DFT results

| Formula | Space group | Case | measured | Method | Remark | Result |
|---|---|---|---|---|---|---|
| TiAs2O6H2 | P-3, no. 147 | - | - | HSE06+D3(BJ) | - | lowest ω_opt(Γ) (< 0 if imaginary) 103.1 cm⁻¹ |
| C7Si9 | R3m, no. 160 | - | - | HSE06 hybrid DFT | doubtful: it includes the strain energy of another functional's geometry | heat of formation 0.57 eV atom⁻¹ |
| La-Gd-Ga-Al compound LaGdGa2Al6 | Amm2, no. 38 | - | - | PET-OMat-S (machine-learned potential) | - | volume per atom 20.4 A^3/atom |
| GaBP2 | P-4m2 | at 2 GPa | - | PBEsol on HSE06 bands + SOC | - | electron mobility (directional average, 300 K) 1419 cm² V⁻¹ s⁻¹; c-axis electron mobility at 300 K 2119 cm² V⁻¹ s⁻¹; hole mobility perpendicular to the c axis at 300 K 740.9 cm² V⁻¹ s⁻¹ |
| lutetium fluoride (LuF3) | Pm-3m, no. 221 | relaxed from R-3c | - | GGA-PBEsol | - | volume per atom 19.3 A^3/atom |
| Ga3N2Sb | Cm, no. 8 | - | - | SevenNet-0 (machine-learned potential) | doubtful: it relaxed to a cell whose proportions differ from the given one's by over 8% | heat of formation -0.05 eV atom⁻¹ |
| La3Tl3S3TeSe2 | Cm | +3.6% shear strain between [100] and [010] | - | r²SCAN+rVV10 | - | strain-induced change in total energy 3.068 meV atom⁻¹; shear stress 0.875 GPa |
| pseudocubic Si3P4 | P-43m | - | - | r2SCAN meta-GGA | - | volume per atom 18.7 A^3/atom |
| BaAlInO4 | P63 | - | - | DFT-LDA | doubtful | harmonic average of the effective mass of holes over crystal directions 2.636 m_e |
| Al2InN2P | Cm, no. 8 | - | - | MS2 | - | electronic DOS in a window of about ±0.4 eV centered on the Fermi energy 0.062 states/eV per atom |
| Sc-Pt-Zn compound Sc3Pt2Zn | P4/mmm, no. 123 | - | - | HSE06 hybrid DFT | - | computed band gap 0.00 eV |
| ScInN2 | P-4m2 | -0.75% uniaxial strain along [001] | - | GGA-PBEsol | - | strain-induced change in total energy 0.190 meV atom⁻¹; σ (uniaxial, tension positive) -0.489 GPa |
| strontium calcium lead oxide (SrCaPb2O6) | Pmc21, no. 26 | - | - | r2SCAN meta-GGA | without LO-TO splitting | highest optical phonon frequency at Γ 600 cm⁻¹ |
| AlGa3SbAs3 | Amm2, no. 38 | - | - | r2SCAN meta-GGA | - | calculated density 4.985 g/cm^3; mean nearest-neighbour distance 2.478 Å; cell length a 4.092 Å; unit-cell edge length b 8.190 Å; lattice parameter c 11.58 Å; average distance from the Sb site to its 4 nearest neighbors 2.587 Å |
| copper niobium oxide (CuNbO3) | R-3, no. 148 | - | CuNbO3 (C2/m): volume 13.54 Å³/atom (diffraction) | MACE-MPA-0 (machine-learned potential) | - | volume per atom 12.0 A^3/atom |
| moganite (SiO2) | - | - | volume 12.67 Å³/atom (298 K, diffraction) | MACE-MPA-0 (machine-learned potential) | - | volume per atom 13.8 A^3/atom |
| Co2P2SeS | P21, no. 4 | - | - | r2SCAN meta-GGA | doubtful | CBM effective mass 3.41 m_e |
| AgCNS | Pnnm, no. 58 | -0.75% equibiaxial strain in (001) | - | r2SCAN meta-GGA | - | strain-induced change in total energy 0.222 meV atom⁻¹; half-trace of the in-plane stress tensor (compression negative) -0.214 GPa |
| beta-oxalic acid (C2H2O4) | - | P = 3 GPa | - | GW (G0W0 from HSE06) | - | computed band gap 7.05 eV |
| Ti-Ru compound Ti5Ru | Cmmm, no. 65 | - | - | r2SCAN meta-GGA | - | cell length a 4.524 Å; unit-cell edge length b 13.94 Å; lattice parameter c 3.093 Å; calculated density 5.798 g/cm^3; mean nearest-neighbour distance 2.658 Å |
| Mg4CdS4Se | I-4m2, no. 119 | -3% equibiaxial strain in (110) | - | GGA-PBEsol | - | lowest ω_opt(Γ) (< 0 if imaginary) 48.68 cm⁻¹; orientationally averaged electronic relative permittivity εr,∞ 4.658; mean long-wavelength refractive index 2.158 |
| W2Ru3Al | P4/mmm | - | - | HSE06 hybrid DFT | - | volume per atom 14.1 A^3/atom |
| InLiAg2Br2Cl4 | P1, no. 1 | constrained to the Na2LiInBr2Cl4 lattice | - | r2SCAN meta-GGA | - | static dielectric constant ε0 9.2 |
| Zn3BeSSe3 | P3m1, no. 156 | - | - | r2SCAN meta-GGA | - | harmonic average of the effective mass of holes over crystal directions 0.399 m_e |